First-principles data

Calculations on Ga substituting for Si (site 1 of 4) in TiNbSi4 (space group Pmma) (6.25% Ga) with DFT (PBEsol) yield a cell parameter a of 3.585 Å, a b of 3.530 Å, a c-axis length of 13.62 Å, an average distance from the impurity site to the 12 nearest atoms of 2.744 Å and a relative change in volume per atom of 0.515 %. With DFT (PBEsol), we obtain for La(Ca) in CaIn2Si2 (space group P4mm, #99) (La doping level: 16.7%) a cell parameter a of 4.384 Å, a c-axis length of 7.099 Å, an average distance from the impurity site to the 9 nearest atoms of 3.247 Å and a relative change in volume per atom of 0.478 %. Measurements on Ga2O3 (C2/m) find a = 4.982, c = 13.433 Å (298 K, on the paper's own axes). Calculations on β-Ga2O3 (space group C2/m) with DFT (r2SCAN) yield a cell parameter a of 12.26 Å, a b of 3.039 Å and a c-axis length of 5.808 Å. Calculations on Ga2Al2N3P (space group Cm, #8) with DFT (PBE) yield a cell parameter a of 12.34 Å, a b of 3.356 Å and a c-axis length of 5.800 Å. With DFT (PBE), we obtain for TiTaRe2 (space group Fm-3m, #225) a cell parameter a of 6.325 Å. When Ni3Se4 (C2/m) is measured, a = 12.15 Å (powder, diffraction, on the paper's own axes) and the density is 6.96 g/cm³ (wilkmanite, X-ray density). Calculations on wilkmanite (trinickel tetraselenide) (space group C2/m, #12) with DFT (PBE) yield a cell parameter a of 11.98 Å, a b of 3.678 Å, a c-axis length of 6.210 Å, a density of 6.923 g/cm^3, an average nearest-neighbor distance ⟨dNN⟩ of 2.429 Å and a lattice angle β of the conventional cell of 120.4 deg. With DFT (PBEsol), we obtain for Al(Si) (site 1 of 4) in ZrTi2PtSi4 (space group Pm, #6) (substituted fraction x = 1/16) a cell parameter a of 5.176 Å, a b of 3.778 Å, a c-axis length of 6.278 Å, an average distance from the impurity site to the 10 nearest atoms of 2.670 Å and a relative change in volume per atom of 0.560 %. Calculations on a two-dimensional crystal of molybdenum diselenide with DFT (PBE) yield a cell parameter a of 3.320 Å, an average nearest-neighbor distance ⟨dNN⟩ of 2.543 Å, a geometric thickness (center to center of the outermost atoms) of 3.342 Å and a mean nearest-neighbour (NN) distance of selenium for a coordination number of 3 of 2.543 Å. Calculations on Cl(O) (next to 1 Mg and 3 Zn) in ordered Mg0.5Cd0.25Zn0.25O (space group P3m1, #156) (Cl doping level: 25%) with DFT (PBEsol) yield a cell parameter a of 3.398 Å, a c-axis length of 12.31 Å, an average distance from the impurity site to the 4 nearest atoms of 2.577 Å and a relative change in volume per atom of 19.73 %. Calculations on lithium hydride (space group R-3m, #166) (-2.4% biaxial strain in the (111) plane) with DFT (PBEsol) yield a cell parameter a of 2.747 Å. Calculations on Al2BAs3 (space group P3m1, #156) with DFT (PBEsol) yield a cell parameter a of 3.804 Å and a c-axis length of 9.496 Å. With DFT (PBEsol), we obtain for Ga(Si) (site 4 of 4) in ordered Sn0.2Si0.8C (space group R3m, #160) (substituted fraction x = 1/16) a cell parameter a of 3.178 Å, a c-axis length of 39.42 Å, an average distance from the impurity site to the 4 nearest atoms of 1.999 Å and a relative change in volume per atom of 0.777 %. Calculations on C substituting for N (site 4 of 4) in In3AlN4 (space group P3m1) (1 in 16) with DFT-LDA yield a cell parameter a of 3.385 Å, a c-axis length of 11.16 Å, an average distance from the impurity site to the 4 nearest atoms of 2.122 Å and a relative change in volume per atom of 0.373 %. Calculations on CuPt-type In0.5Ga0.5As with DFT (PBEsol) yield a cell parameter a of 4.154 Å and a c-axis length of 20.46 Å. In the lab, unstrained CdS (hexagonal, P63mc) shows a = 4.137 Å. With DFT (PBE), we obtain for greenockite (cadmium sulfide) (+0.75% biaxial strain in the (0001) plane) a cell parameter a of 4.235 Å and a c-axis length of 6.796 Å. With DFT (r2SCAN), we obtain for Zr substituting for Hf in Hf2CN (space group P-3m1) (1 in 18) a cell parameter a of 3.188 Å, a c-axis length of 5.506 Å, an average distance from the impurity site to the 6 nearest atoms of 2.316 Å and a relative change in volume per atom of 0.225 %. Calculations on tetragonal strontium hafnate with DFT (PBE) yield a cell parameter a of 5.788 Å and a c-axis length of 8.348 Å. With DFT (PBEsol), we obtain for Fe(Sn) in a sheet of SnSb2Te4 (substituted fraction x = 1/4) a cell parameter a of 4.269 Å, a geometric thickness (center to center of the outermost atoms) of 10.93 Å, an average distance from the impurity site to the 6 nearest atoms of 2.802 Å and a per-atom area change ΔA/A0 of -0.939 %. Calculations on In(Cd) (site 6 of 6) in Cd6ZnTe7 (space group Cm, #8) (In doping level: 8.33%) with DFT (r2SCAN) yield a cell parameter a of 15.27 Å, a b of 4.607 Å, a c-axis length of 13.88 Å, an average distance from the impurity site to the 4 nearest atoms of 2.939 Å and a relative change in volume per atom of 1.354 %. With DFT (r2SCAN), we obtain for As(Si) (site 2 of 2) in Ge5Si (space group P3m1, #156) (substituted fraction x = 1/6) a cell parameter a of 3.982 Å, a c-axis length of 19.66 Å, an average distance from the impurity site to the 4 nearest atoms of 2.522 Å and a relative change in volume per atom of 0.968 %. With DFT (r2SCAN), we obtain for Ca(Y) in yttrium niobate (space group P2/c, #13) (substituted fraction x = 1/4) a cell parameter a of 5.102 Å, a b of 5.450 Å, a c-axis length of 5.344 Å, an average distance from the impurity site to the 8 nearest atoms of 2.428 Å and a relative change in volume per atom of 0.976 %. Calculations on Sn(Ga) in Ti2Ga (space group P63/mmc, #194) (substituted fraction x = 1/12) with DFT (PBE) yield a cell parameter a of 4.547 Å, a c-axis length of 5.485 Å, an average distance from the impurity site to the 11 nearest atoms of 2.883 Å and a relative change in volume per atom of 1.205 %. Calculations on In6Se5S (space group P1) with r²SCAN+D3(BJ) yield a cell parameter a of 4.000 Å, a b of 8.705 Å and a c-axis length of 10.57 Å. With DFT (PBE), we obtain for In(Au) in cubic Laves phase Au2Pb (substituted fraction x = 1/16) a cell parameter a of 8.143 Å and a relative change in volume per atom of 1.226 %. Calculations on Ga5AlP6 (space group P3m1, #156) with DFT (PBE) yield a cell parameter a of 3.881 Å and a c-axis length of 19.18 Å. With rVV10, we obtain for Li substituting for Ge (site 1 of 2) in ScGe2SbTe5 (space group P3m1) (7.14% Li) a cell parameter a of 4.272 Å, a c-axis length of 17.36 Å, an average distance from the impurity site to the 6 nearest atoms of 3.026 Å and a relative change in volume per atom of -0.142 %. With DFT (PBE), we obtain for LaAu3SnAl (space group P2/m) a cell parameter a of 5.818 Å, a b of 4.605 Å, a c-axis length of 5.494 Å, a density of 11.01 g/cm^3, an average nearest-neighbor distance ⟨dNN⟩ of 2.851 Å and a mean nearest-neighbour (NN) distance of tin for a coordination number of 8 of 2.964 Å. Experiment gives CaBi2 (Cmcm) a = 4.721, c = 4.619 Å (ZrSi2-type orthorhombic, 273 K, Cmcm setting, powder X-ray diffraction, on the paper's own axes). Calculations on CaBi2 (space group Cmcm, #63) with DFT (PBEsol) yield a cell parameter a of 4.719 Å, a b of 16.84 Å, a c-axis length of 4.507 Å, a density of 8.493 g/cm^3, an average nearest-neighbor distance ⟨dNN⟩ of 3.252 Å and a shortest interatomic distance of 3.177 Å. Calculations on Ta(Mo) in molybdenum (Ta doping level: 6.25%) with DFT (PBE) yield a cell parameter a of 3.167 Å, an average distance from the impurity site to the 8 nearest atoms of 2.758 Å and a relative change in volume per atom of 0.826 %. Calculations on CdSnP2 (space group R3m) with DFT (PBEsol) yield a cell parameter a of 4.167 Å and a c-axis length of 20.20 Å. With DFT (r2SCAN), we obtain for Ga(Si) (site 4 of 4) in SnSi4C3Ge2 (space group P3m1, #156) (Ga doping level: 8.33%) a cell parameter a of 3.486 Å, a c-axis length of 14.73 Å, an average distance from the impurity site to the 3 nearest atoms of 2.224 Å and a relative change in volume per atom of 0.666 %. Calculations on Bi(Si) (next to 1 Si and 3 Sn) in Si3CSn2 (space group P3m1, #156) (substituted fraction x = 1/12) with DFT (r2SCAN) yield a cell parameter a of 3.832 Å, a c-axis length of 9.934 Å, an average distance from the impurity site to the 4 nearest atoms of 2.870 Å and a relative change in volume per atom of 1.230 %.